{"formula": "V4Cr3Ni", "sg": "Pmmm", "xc": "DFT (r2SCAN)", "volume [Å³/atom]": 13}
{"formula": "Pd8TiMg2", "sg": "C2/m, #12", "xc": "DFT (r2SCAN)", "volume [Å³/atom]": 15}
{"formula": "Al3Ag5Sr2", "sg": "Ibam, #72", "xc": "DFT (r2SCAN)", "volume [Å³/atom]": 22}
{"formula": "Bi2Sr2Ba2O", "sg": "I4/mmm, #139", "xc": "r2SCAN+rVV10", "volume [Å³/atom]": 34}
{"formula": "Pu3CaRb4O12", "sg": "Im-3m, #229", "xc": "DFT (r2SCAN)", "volume [Å³/atom]": 16}
{"formula": "K2Cu2S3O12", "sg": "P212121, #19", "xc": "r2SCAN+U", "volume [Å³/atom]": 14, "measured": "volume = 14.09 Å³/atom (293 K, diffraction)"}
{"formula": "Cd2Rb2O3", "sg": "P21/c, #14", "xc": "DFT (r2SCAN)", "volume [Å³/atom]": 19}
{"formula": "Zr3InCN", "sg": "P-3m1", "xc": "DFT (r2SCAN)", "volume [Å³/atom]": 16}
{"formula": "Ga2Au8Mg", "sg": "P-1, #2", "xc": "DFT (r2SCAN)", "volume [Å³/atom]": 18}
{"formula": "PuRa2NaO6", "sg": "Fm-3m, #225", "xc": "r2SCAN+U", "volume [Å³/atom]": 16}
{"formula": "La6RhIrPt2", "sg": "R3", "xc": "DFT (r2SCAN)", "volume [Å³/atom]": 31}
{"formula": "PaFePb2O8", "sg": "Cmmm, #65", "xc": "DFT (r2SCAN)", "volume [Å³/atom]": 14}
{"formula": "Fe14IrGe", "sg": "Cmmm", "xc": "DFT (r2SCAN)", "volume [Å³/atom]": 12}
{"formula": "AgTiHf2N", "sg": "P4/mmm, #123", "xc": "DFT (r2SCAN)", "volume [Å³/atom]": 16}
{"formula": "Pu3AlRb2O12", "sg": "R-3m, #166", "xc": "DFT (r2SCAN)", "volume [Å³/atom]": 16}
{"formula": "In4Ag5Sr2", "sg": "Fmmm, #69", "xc": "DFT (r2SCAN)", "volume [Å³/atom]": 25}
{"formula": "Sr3GaAl3", "sg": "C2/m", "xc": "DFT (r2SCAN)", "volume [Å³/atom]": 29}
{"formula": "Al2Co", "sg": "I4/mmm, #139", "xc": "DFT (r2SCAN)", "volume [Å³/atom]": 13}
{"formula": "Y8Si3AsTe4", "sg": "R-3m, #166", "xc": "r2SCAN+rVV10", "volume [Å³/atom]": 27}
{"formula": "NpAc3K4S8", "sg": "R-3m, #166", "xc": "r2SCAN+rVV10", "volume [Å³/atom]": 30}
{"formula": "Cu2Ag2F7", "sg": "C2/m, #12", "xc": "DFT (r2SCAN)", "volume [Å³/atom]": 15}
{"formula": "Al2InY2", "sg": "P4/mbm, #127", "xc": "DFT (r2SCAN)", "volume [Å³/atom]": 24}
{"formula": "AgTeOF3", "sg": "P42/n, #86", "xc": "DFT (r2SCAN)", "volume [Å³/atom]": 15}
{"formula": "TiNiCuIn", "sg": "F-43m", "xc": "DFT (r2SCAN)", "volume [Å³/atom]": 14}
{"formula": "CePS", "sg": "Pnma, #62", "xc": "DFT (r2SCAN)", "volume [Å³/atom]": 22}
{"formula": "BaMg2", "sg": "P63/mmc", "xc": "DFT (r2SCAN)", "volume [Å³/atom]": 34, "measured": "volume = 34.16 Å³/atom (diffraction)"}
{"formula": "LaBa2NaF8", "sg": "I-4m2, #119", "xc": "DFT (r2SCAN)", "volume [Å³/atom]": 18}
{"formula": "ZrHf3C2Te2", "sg": "P3m1, #156", "xc": "DFT (r2SCAN)", "volume [Å³/atom]": 18}
{"formula": "RuMn4Cr", "sg": "C2, #5", "xc": "DFT (r2SCAN)", "volume [Å³/atom]": 14}
{"formula": "Ga3Ti5Zr", "sg": "P63/mcm, #193", "xc": "DFT (r2SCAN)", "volume [Å³/atom]": 17}
{"formula": "SnPt6La2", "sg": "C2/m, #12", "xc": "DFT (r2SCAN)", "volume [Å³/atom]": 20}
{"formula": "Ga2IrCoFe2Ti2", "sg": "P-4m2, #115", "xc": "DFT (r2SCAN)", "volume [Å³/atom]": 13}